{"formula": "Sc6BiSbPS3", "sg": "C2, #5", "xc": "LDA", "volume per atom [A^3/atom]": 19.2}
{"formula": "Al4GeO8", "sg": "C2/m, #12", "case": "-1% uniaxial strain along [100]", "xc": "rigid-ion Morse (force field)", "volume per atom [A^3/atom]": 9.5}
{"formula": "B2PAs", "sg": "P-4m2, #115", "case": "-0.75% biaxial strain in the (100) plane", "xc": "PET-OMat-S (machine-learned potential)", "volume per atom [A^3/atom]": 12.7}
{"formula": "SrOBr", "sg": "C2/m, #12", "case": "at 3 GPa", "xc": "LDA", "volume per atom [A^3/atom]": 19.3}
{"formula": "CeCoGe3", "sg": "I4mm, #107", "case": "+1% uniaxial strain along [100]", "measured": "unstrained CeCoGe3 (I4mm): volume = 18.34 Å³/atom (diffraction)", "xc": "PET-OMat-S (machine-learned potential)", "volume per atom [A^3/atom]": 18.3}
{"formula": "Sn3As2Se3S3", "sg": "P1, #1", "xc": "PET-OMat-S (machine-learned potential)", "volume per atom [A^3/atom]": 27.5}
{"formula": "AgLu2AsSe2", "sg": "I-4m2", "xc": "PET-OMAD-S (machine-learned potential)", "volume per atom [A^3/atom]": 29.1}
{"formula": "InScTi2Ag2", "sg": "I4mm, #107", "xc": "SevenNet-0 (machine-learned potential)", "volume per atom [A^3/atom]": 19.4}
{"formula": "tetragonal magnesium hydride", "case": "at 1.5 GPa", "measured": "MgH2 (P42/mnm) at ambient pressure: volume = 10.27 Å³/atom (diffraction)", "xc": "PBEsol", "volume per atom [A^3/atom]": 9.7}
{"formula": "lutetium borate (LuBO3)", "sg": "Pmmn, #59", "measured": "LuBO3 (R-3c): volume = 11.31 Å³/atom (diffraction)", "xc": "LDA", "volume per atom [A^3/atom]": 11.2}
{"formula": "Zr2BC", "sg": "Amm2, #38", "xc": "HSE06", "volume per atom [A^3/atom]": 12.5}
{"formula": "ordered Al0.75In0.25Se", "sg": "Pm-3m, #221", "case": "+1.6% uniaxial strain along [110]", "xc": "optB88-vdW", "volume per atom [A^3/atom]": 23.3}
{"formula": "Cs2PoI6", "sg": "I4/m, #87", "measured": "Cs2PoI6 (Fm-3m): volume = 45.52 Å³/atom (diffraction)", "xc": "BLYP+D3", "remark": "doubtful", "volume per atom [A^3/atom]": 50.4}
{"formula": "Ge4PbC3", "sg": "P3m1, #156", "xc": "HISS+SOC", "volume per atom [A^3/atom]": 15.7}
{"formula": "rock-salt CaO", "sg": "Fm-3m", "measured": "volume = 13.92 Å³/atom (300 K, diffraction)", "xc": "WC", "volume per atom [A^3/atom]": 13.6}
{"formula": "NiPt2Te6", "sg": "R-3, #148", "xc": "PBEsol", "volume per atom [A^3/atom]": 23.5}